DFT results

crystal  symmetry  system  functional  remark  volume [Å³/atom]  measured
Be1 Ge1 N2  I-42d  -  MACE-MPA-0 (machine-learned potential)  -  9.5  -
Mg2SSe  R-3m  +0.5% biaxial strain in the (0001) plane  DFT-HSE06  -  19.0  -
K3InNb2O8  P-3m1  -  r2SCAN+D3(BJ)-ATM  -  16.4  -
Fe3 Ge2 Sn1  P6/mmm  -1.5% uniaxial strain along [11-20]  SevenNet-l3i5 (machine-learned potential)  -  15.3  -
Ca2Pt2Ga  C2/m  -  BEEF-vdW  -  22.0  -
Rh2In3  P-3m1  -1.6% uniaxial strain along [0001]  DFT (LDA)  -  18.3  -
CaF2-type NiSi2  -  -  DFT-HSE06  -  13.0  volume = 13.17 Å³/atom (diffraction)
F5 K1 Ti1  Immm  -  DFT-PBEsol  -  18.0  -
zinc-blende BeSe  F-43m  -  PET-OMAD-S (machine-learned potential)  -  16.9  -
Mg1 Sn5  P-62m  +0.75% uniaxial strain along [0001]  OFR2  -  25.3  -
Cd1 Pb6 S1 Te6  R3m  -  MACE-MPA-0 (machine-learned potential)  -  33.2  -
Ba1 La1 O6 Ru1 Sr1  R3  +3% uniaxial strain along [11-20]  DFT-r2SCAN  not the ground state  15.4  -
Be2 Hg1 S2 Se1  R3m  -  PET-OMAD-S (machine-learned potential)  -  18.1  -
AgAlTe2  I-42d  -0.8% biaxial strain in the (110) plane  MACE-MPA-0+D3(BJ) (machine-learned potential)  -  30.0  unstrained AgAlTe2 (I-42d): volume = 29.31 Å³/atom (diffraction)
SnSi5C6  Pmm2  -  PET-OMAD-S (machine-learned potential)  -  11.1  -
IrNi  Pmmn  -  r2SCAN+rVV10  -  12.4  -
At1 Ba1 H1 O1  C2/m  -  AM05  -  28.8  -
Nb3Mo3CuAl  R3  -  DFT-HSE06  -  15.8  -
Cu1 Li1 Sc2 Se4  I-42m  -  PET-OMat-S (machine-learned potential)  -  25.6  -
Ge1 Ti1 V1  I4/mmm  -  MACE-MPA-0 (machine-learned potential)  -  15.1  -
Cu5 Ge1  C2/m  -  BEEF-vdW  -  12.9  -
B1 In3 N2 P2  P-4m2  -0.75% biaxial strain in the (001) plane  DFT-HSE06  -  16.5  -
Cu3 Ni1 Ti4  P4mm  -  DFT-r2SCAN  -  13.9  -
Be1 Ta1  Cmcm  -  DFT-PBEsol  -  12.8  -
Ca1 Cl2  Pbcn  -  DFT-r2SCAN  -  27.8  Ca1 Cl2 (Pnnm): volume = 28.09 Å³/atom (diffraction)
Ag2InGaO4  R-3m  1 + 1 superlattice  DFT-PBEsol  -  13.2  -
Ta8Si3C  P422  -  r2SCAN+rVV10  -  15.2  -
Cd3 Mg2 S3 Se2  R3m  -  DFT-r2SCAN  -  25.7  -
N4 Th3  R-3m  -  optB86b-vdW  -  16.8  volume = 16.96 Å³/atom (diffraction)
Al1 B2 N3  P-4m2  at 4.5 GPa  DFT-PBEsol  -  7.1  -
scheelite ScVO4  -  -  DFT-HSE06  -  10.4  ScVO4 (I41/amd): volume = 11.72 Å³/atom (diffraction)
Ga3 Ta1  Fmmm  -  DFT-PBEsol  doubtful: it relaxed to a cell whose proportions differ from the given one's by over 8%  15.4  Ga3 Ta1 (I4/mmm): volume = 16.05 Å³/atom (diffraction)